Computed values

YPt₂Ge₂ (No. 12) by r²SCAN → field gradient Vzz (Y) -6.67 ×10²¹ V/m², field gradient's asymmetry (Y) 0.87, field gradient Vzz (Ge) 6.94 ×10²¹ V/m², field gradient's asymmetry (Ge) 0.64, quadrupole coupling size (Ge) 32.9 MHz, highest NQR line (Ge) 5.29 MHz
CrPd₃Pt₁₂ (No. 123) by r²SCAN → states at the Fermi level per eV per atom of its element (Cr 3d) 1.47, states at the Fermi level per eV per atom of its element (Pd 4d) 1.70, states at the Fermi level per eV per atom of its element (Pt 5d) 1.57
KLiMn2Si4O12 (C2/m) by r2SCAN+U → mean field temperature 240 K, Curie Weiss temperature -238 K, magnon bandwidth 13 meV, fastest magnon speed 4.6 km/s
Ba₂ZnS₃ (No. 62) by r2SCAN+rVV10 → distance to the next valence band 0.00 eV
Sm₂EuBeO₅ (No. 14) by r²SCAN (remark: 4f levels left out) → computed least direct gap 0.78 eV
Ca₄Al₆CrO₁₆ (No. 82) by r²SCAN → volume 15 Å³ per atom
RbThReN₄ (No. 11) by r²SCAN → nearest neighbours (Re–N) 1.78 Å, nearest neighbours (Th–N) 2.40 Å, nearest neighbours (Rb–N) 2.96 Å
AgGaSeS (Cc) by r2SCAN+SOC → valence spin splitting 14 meV, valence spin splitting coefficient α 0.25 eV Å, conduction spin splitting 0.00 meV, conduction spin splitting coefficient α 0.14 eV Å
La₂CuCoO₆ (No. 148) by HSE06 → sizes of the largest moments within atomic spheres (Co) 2.97 μB, sizes of the largest moments within atomic spheres (Cu) 1.01 μB
Y₂PTe (No. 166) by r2SCAN+rVV10 → states at Fermi level with spin-orbit coupling 0.37 per eV per atom
C₁₈H₁₈S₄ (No. 14) by r2SCAN+rVV10 → mean Bader basin volume (C) 10.5 Å³, mean Bader basin volume (H) 6.1 Å³, mean Bader basin volume (S) 26.0 Å³
CuInSiSe4 (I-4) by r²SCAN → r2SCAN gap without the coupling 1.47 eV
Ca₂Mg₃ (No. 123) by r²SCAN → states at the Fermi level per eV per atom of its element (Ca 3d) 0.81
La₂GaAs (No. 63) by r2SCAN+rVV10 → interband ε2 (3 eV) 10, interband ε2 (5 eV) 8.3
La₄GeP₂S (No. 10) by r2SCAN+rVV10 → reflectance (450 nm) 31 %, reflectance (550 nm) 29 %, reflectance (633 nm) 32 %, reflectance (650 nm) 32 %
MgGeO₃ (No. 11) by r2SCAN+rVV10 → shear modulus 32.0 GPa, Young's modulus 83.2 GPa, Poisson ratio 0.30, density 4.06 g/cm³, hydrostatic bulk modulus 53.4 GPa, universal anisotropy index 23 [experiment: MgGeO3 (ilmenite, R-3): density 4.97 g/cm³, bulk modulus 187 GPa]
Cs₃K₂NaI₆ (No. 12) by r2SCAN+rVV10 → energy of formation -1.7 eV per atom
CaIrAs (Cmcm) by r²SCAN → volume 19 Å³ per atom
CaGa3(BO3)4 (R32) by r²SCAN → net moment 0.1 μB per atom
RbCaVBr₆ (No. 149) by r2SCAN+U+rVV10 → energy of formation -1.7 eV per atom
C13H13FN2O3 (P-1) by HSE06 → computed band gap 3.3 eV
C₁₈H₂₈Cl₄N₄O₁₀S₂Zn (No. 2) by r2SCAN+rVV10 → nearest neighbours (H–C) 1.09 Å, nearest neighbours (C–O) 1.25 Å, nearest neighbours (N–C) 1.32 Å, nearest neighbours (C–C) 1.40 Å, nearest neighbours (O–S) 1.44 Å, nearest neighbours (C–Cl) 1.72 Å
RbYAuTe₃ (No. 63) by r2SCAN+rVV10 → states at Fermi level with spin-orbit coupling 0.40 per eV per atom
Zr9C2N4 (P-3c1) by r²SCAN → plasma frequency 2.46 eV, rms Fermi velocity 2.13 ×10⁵ m/s, resistivity times mean free path 19.7 ×10⁻¹⁶ Ω m², lowest plasma frequency 2.43 eV, highest plasma frequency 2.53 eV, resistivity times mean free path along best axis 19.7 ×10⁻¹⁶ Ω m²